DFT results

PBE gives Al3As2P in P3m1, No. 156 a calculated Eg of 1.4 eV.
PBEsol gives TaNbSb2O10 in Pm, No. 6 a calculated Eg (direct) of 1.680 eV.
PBE gives cubic gallium antimonide a GH of 28.36 GPa, a modulus of elasticity (Hill average) of 69.69 GPa, an elastic stiffness coefficient c11 of 69.87 GPa, an elastic stiffness coefficient c12 of 29.26 GPa, an elastic stiffness coefficient c44 of 35.47 GPa and a VRH Poisson's ratio of 0.229. In the lab, it shows a shear modulus of 34.2 GPa (isotropic average of measured elastic constants), a Young's modulus of 76 GPa (sphalerite), a C11 of 88.5 GPa (cubic, 298 K), a C12 of 40.4 GPa (cubic, 298 K), a C44 of 43.3 GPa (zincblende, single crystal) and a Poisson's ratio of 0.3 (sphalerite).
r2SCAN gives CaLaTi2O6 in Fm-3m a mean atomic volume of 12 Å³ per atom.
rigid-ion Morse (force field) gives Sn2GeSiO8 in Cmm2, No. 35 a compression modulus of 248 GPa.
vdW-DF-C09 gives lithium indium oxide (LiInO2) in P6_3/mmc, No. 194 (remark: doubtful) an orientationally averaged effective hole mass (harmonic average) of 1.892 m_0.
CHGNet 0.3.0 (machine-learned potential) predicts that AlB2-type titanium diboride (under 12 GPa pressure) has a lowest optical phonon frequency at Γ (imaginary shown as negative) of 190.1 cm⁻¹.
PET-OMat-S (machine-learned potential) gives Mn3Fe3Ga2 in C2/m, No. 12 (+0.8% equibiaxial strain in (010)) a total energy per atom referenced to zero strain of 0.633 meV/atom and a ⟨σ∥⟩ (tension positive) of 1.000 GPa.
PBEsol predicts that cubic boron phosphide (-1% uniaxial strain parallel to [111]) has a calculated Eg (direct) of 3.263 eV. In experiments on BP (F-43m), the smallest direct gap is 4.25 eV (film, photo- and electroreflectance).
r2SCAN predicts that Mg2LaNbO6 in Fm-3m, No. 225 (remark: doubtful: it includes the strain energy of another functional's geometry) has an E_form of -2.2 eV atom⁻¹.
PBE+D3(BJ) predicts that LaAsO4 in I41/amd (at 12 GPa) has a mean atomic volume of 14 Å³ per atom.
PBEsol gives rock-salt magnesium sulfide (-1% equibiaxial strain in (001)) an orientationally averaged effective hole mass (harmonic average) of 0.486 m_0, a total energy per atom referenced to zero strain of 1.993 meV/atom and a ⟨σ∥⟩ (tension positive) of -1.828 GPa.